How well do first-principles methods describe AlB2-type ZrB2 (P6/mmm)?

Shear modulus. Calculations give 254 GPa with revPBE+D3, 201.2 GPa with PET-OMAD-S (machine-learned potential), 250 GPa with DFT (LDA), 252 GPa with DFT-HSE06, 261 GPa with HSEsol, 234 GPa with vdW-DF3-opt2, 258 GPa with PBE0, 246 GPa with revTPSS, 225 GPa with rVV10, 201 GPa with vdW-DF2, 242.8 GPa with DFT-PBEsol, 231 GPa with DFT-PBE, 261 GPa with r2SCAN0 and 238 GPa with DFT-r2SCAN. Experiment gives 220 GPa (ceramic).

Volume. Calculations give 10.28 Å³/atom with DFT-PBE, 10.24 Å³/atom with r2SCAN+rVV10, 10.15 Å³/atom with DFT-HSE06, 10.39 Å³/atom with B3LYP, 10.07 Å³/atom with N12, 10.46 Å³/atom with LAK, 9.88 Å³/atom with DFT (LDA), 10.28 Å³/atom with DFT-r2SCAN, 10.03 Å³/atom with AM05, 10.61 Å³/atom with BLYP, 10.14 Å³/atom with revTPSS, 10.3 Å³/atom with PET-OMat-S (machine-learned potential), 10.08 Å³/atom with DFT-PBEsol and 10.15 Å³/atom with PBE0. Experiment gives 10.18 Å³/atom (diffraction).

Resistivity at 300 K. Calculations give 5.171 μΩ cm with DFT-r2SCAN, 5.16 μΩ cm with phonons alone in r2SCAN, at 300 K and 4.815 μΩ cm with DFT-PBEsol. Experiment gives 9.2 μΩ cm (298 K).

Young's modulus. Calculations give 544 GPa with r2SCAN+rVV10, 506 GPa with RPBE, 567.2 GPa with DFT-HSE06, 568 GPa with DFT (LDA), 535 GPa with vdW-DF-cx, 538 GPa with DFT-r2SCAN, 524 GPa with DFT-PBE, 579 GPa with PBE0, 550.5 GPa with DFT-PBEsol, 461 GPa with vdW-DF2, 572 GPa with revPBE+D3, 557 GPa with revTPSS, 553 GPa with r2SCAN+D3 and 509 GPa with optB88-vdW. In the lab it is 500 GPa (298 K, common value for TiB2, ZrB2 and HfB2), 450 GPa (ceramic) and 489 GPa (AlB2 type (C32), ceramic, 99.8% dense).

C12. Calculations give 51.4 GPa with HSE06+D3, 55.4 GPa with r2SCAN+D4, 58.4 GPa with rVV10, 54.7 GPa with revTPSS, 57.4 GPa with vdW-DF-cx, 54.9 GPa with MS2, 54.77 GPa with DFT-r2SCAN, 60.58 GPa with DFT (LDA), 55 GPa with DFT-HSE06, 38.11 GPa with PET-OMat-S (machine-learned potential), 55.6 GPa with HSEsol, 55 GPa with PBE+D3, 54.39 GPa with DFT-PBE and 57.87 GPa with DFT-PBEsol. In the lab it is 56.9 GPa (single crystal, 300 K) and 57 GPa (hexagonal).

Cohesive energy. Calculations give 6.77 eV/atom with the RPA on formation and cohesion (on r2SCAN's orbitals), 7.28 eV/atom with r2SCAN+rVV10, 6.77 eV/atom with RPA, on the r2SCAN structure, 7.25 eV/atom with DFT-PBE and 7.09 eV/atom with DFT-r2SCAN. In the lab it is 484.15 kcal/mol, or 6.9983 eV per atom (derived from the formation enthalpy) and 7.11 eV per atom (hexagonal, atomization energy from thermochemical data at 298 K).